Calculated properties

At the GGA-PBEsol level, PbBi2O6 (P-31m) shows an enthalpy of formation of -0.98 eV atom⁻¹.

According to GGA-PBEsol, MgNi8 (I4/mmm) (spins alternating (001) planes) has a cell parameter a of 7.461 Å, a cell parameter along the c axis of 3.512 Å, a volumetric mass density of 8.389 g cm⁻³ and an average distance from each atom to its closest neighbor of 2.420 Å.

According to MACE-MPA-0 (machine-learned potential), In3Al5PAs7 (R3m) has an enthalpy of formation of -0.37 eV atom⁻¹.

According to MACE-MPA-0+D3(BJ) (machine-learned potential), orthorhombic Ba6HfSn3O14 (Amm2) has a mean atomic volume of 15.7 Å³ per atom.

At the rigid-ion Morse (force field) level, baddeleyite (ZrO2) (strained +2.25% in shear between [100] and [010]) shows a strain energy per atom of 3.203 meV/atom and a shear stress component of 3.859 GPa.

According to r²SCAN, rhombohedral Mn6Zn7 (R-3m) (remark: not the ground state; doubtful: two programs disagree under PBEsol) has a magnetization M of 1.78 μB per atom.

According to MACE-MPA-0+D3(BJ) (machine-learned potential), monoclinic SrBi2O4 (C2/m) (-1% (100) biaxial strain) has a strain energy per atom of 0.975 meV/atom and a mean in-plane normal stress in the tension-positive convention of -0.875 GPa.

According to HISS, monoclinic Ru2MoAl7Co (Cm) has a mean atomic volume of 13.9 Å³ per atom.

According to r²SCAN, tetragonal Mg7MnO8 (P4/mmm) has a magnetization M of 0.31 μB per atom.

According to HSE, tetragonal K2CuAuI6 (I4/mmm) (remark: doubtful: two programs disagree under PBEsol) has a calculated band gap of 1.38 eV.

At the GGA-PBEsol level, hexagonal Ni7Pt2 (P-62m) shows an enthalpy of formation of 0.07 eV atom⁻¹.

At the GGA-PBEsol level, tetragonal LaIr2Ga2 (P4/nmm) shows an enthalpy of formation of -0.71 eV atom⁻¹.

At the r²SCAN level, monoclinic ZrTiVTe6 (Cm) (remark: not the ground state) shows a magnetization M of 0.20 μB per atom.

According to r²SCAN, trigonal Rh5PtNi4 (P3m1) (-3.6% uniaxial deformation along [0001], cell otherwise fixed) (remark: doubtful) has a strain energy per atom of 21.64 meV/atom and a uniaxial stress (tension positive) of -15.34 GPa.

At the r2SCAN+SOC level, PbSnO3 (Fd-3m) shows a mean atomic volume of 15.0 Å³ per atom. Measurements on PbSnO3 (Fd-3m) find a volume of 15.39 Å³/atom (diffraction).

According to LDA, Ca4ZnO5 (I4) (remark: doubtful: it includes the strain energy of another functional's geometry) has an enthalpy of formation of -3.00 eV atom⁻¹.

According to GGA-PBEsol, Ba3Ta2O3S4 (P63) has a mean atomic volume of 22.5 Å³ per atom.

At the HSE level, epsilon-FeSi (-3% (110) biaxial strain) shows a calculated band gap of 1.44 eV. Experiment gives unstrained FeSi (P213) a band gap of 0.04 eV (approximate, correlated semiconductor, low-temperature gap).

At the HSE level, monoclinic BaWAs3 (C2/m) (remark: doubtful: it includes the strain energy of another functional's geometry) shows an enthalpy of formation of -0.30 eV atom⁻¹.

According to GGA-PBEsol, Rh2Pd2SbAs (P4mm) (+2% uniaxial strain along [110]) has a mean atomic volume of 16.3 Å³ per atom.

According to DD-r2SCANH, C10H10Fe (P21/c) (at 4 GPa) has a calculated band gap of 6.60 eV.

According to SevenNet-0 (machine-learned potential), La4O3 (I4/mmm) (-1% biaxial strain in the (001) plane) has a mean atomic volume of 19.7 Å³ per atom.

According to LDA, tetragonal SrMnSb2 (P4/nmm) (+0.75% (001) biaxial strain) has a largest local spin magnetic moment μ_spin of 3.562 μ_B. Experimentally, unstrained SrMnSb2 (orthorhombic Pnma) has an ordered moment of 4 μB (single crystal, for Mn, 80 K, single-crystal neutron diffraction).

According to HSE, orthorhombic In3AlN2As2 (Pmm2) (cell parameters taken from In3AlN2P2) has a calculated band gap of 0.00 eV.

At the GGA-PBEsol level, orthorhombic La3Cu (Pnma) shows a mean density of states in a window of roughly ±0.4 eV centred on E_F of 1.290 states/eV per atom.

At the r2SCAN+rVV10 level, hexagonal WTa3Te8 (P-6m2) (at a pressure of 2 GPa) shows a mean atomic volume of 25.8 Å³ per atom.

According to r2SCAN+rVV10, trigonal Sn4Zn4S7Se (P3m1) has a mean density of states in a window of roughly ±0.4 eV centred on E_F of 0.212 states/eV per atom.

According to r²SCAN, tetragonal ZnCd3S4 (I-42m) has an enthalpy of formation of -0.84 eV atom⁻¹.

At the WC level, monoclinic CuHg2AlSe4 (Cm) (+2% uniaxial deformation along [001], cell otherwise fixed) (remark: doubtful: the gap is so narrow that the bands may be crossed or inverted) shows a calculated minimum direct band gap of 0.112 eV.

According to r²SCAN, NaLi2AcP2 (P-3m1) (+0.8% uniaxial strain along [0001]) has a median optical transition energy of 4.341 eV.

According to SG4, orthorhombic Ta2W3Sn (Cmmm) has an enthalpy of formation of 0.10 eV atom⁻¹.

At the GGA-PBEsol level, orthorhombic Cs2Cu2HfSe4 (C222) shows an enthalpy of formation of -0.99 eV atom⁻¹.